Calculated properties

r2SCAN meta-GGA gives PrAuSi (space group P63/mmc) (remark: 4f levels left out) a calculated band gap of 0.00 eV.
evGW0 predicts that pseudobrookite Ga₂TiO₅ has a calculated band gap of 5.72 eV.
HSE06 hybrid DFT gives Li₃AuTe₂ (space group No. 72) a calculated band gap of 1.88 eV.
r2SCAN meta-GGA gives La₂AlSi₂ (space group No. 63) a calculated band gap of 0.00 eV.
HSE06 hybrid DFT predicts that ScSeBr (space group No. 59) has a calculated band gap of 2.31 eV.
HSE06 hybrid DFT gives SrCaBe₄As₄ (space group No. 164) a calculated band gap of 1.09 eV.
r2SCAN meta-GGA gives Rb₂Pt₃Tl₅ (space group No. 69) a calculated band gap of 0.00 eV.
DD-r2SCANH with spin-orbit coupling gives rhombohedral perovskite CsGeI₃ a calculated band gap of 1.18 eV. Measurements on it find a band gap of 1.6 eV.
r2SCAN+rVV10 gives PaC (space group No. 123) a calculated band gap of 0.00 eV.
HSE06+D3 gives Be₂SiAs₂I₂ (space group No. 115) a calculated band gap of 1.77 eV.
DD-r2SCANH with spin-orbit coupling predicts that Tl₃SbO₃ (space group No. 14) has a calculated band gap of 2.66 eV.
r2SCAN meta-GGA predicts that Np₂NiC₂ (space group No. 139) has a calculated band gap of 0.00 eV.
HSE06 hybrid DFT gives Cd₃Te₂Cl₂ (space group No. 199) a calculated band gap of 2.55 eV.
HSE06 with spin-orbit coupling predicts that MgTeO₄ (space group No. 65) has a calculated band gap of 2.78 eV.
r2SCAN+rVV10 predicts that PbTh₃Si₄O₁₆ (space group No. 8) has a calculated band gap of 1.61 eV.
HSE06 hybrid DFT predicts that Rb3Li5GeO6 (space group Cccm) has a calculated band gap of 4.13 eV.
HSE06 hybrid DFT gives ε-Bi₂O₃ a calculated band gap of 3.27 eV. Experimentally, Bi2O3 (phase not stated) has a band gap of 2.8 eV (n-type).
r2SCAN meta-GGA gives TiPt₈ (space group No. 139) a calculated band gap of 0.00 eV.
TASK gives Ru₂TiSi (space group No. 225) a calculated band gap of 0.24 eV. In the lab, it shows a band gap of 0.24 eV (polycrystal).
HSE06 hybrid DFT gives BaSeS (space group No. 12) a calculated band gap of 2.39 eV.
HSE06 hybrid DFT predicts that Mg2OsH6 (space group Fm-3m) has a calculated band gap of 4.66 eV.
HSE06 hybrid DFT predicts that cubic double perovskite Pb₂ScSbO₆ has a calculated band gap of 3.88 eV.
HSE06 hybrid DFT gives Sr₃CrN₄ (space group No. 61) a calculated band gap of 2.55 eV.
HSE06 hybrid DFT gives Rb₂NbVO₆ (space group No. 26) a calculated band gap of 4.92 eV.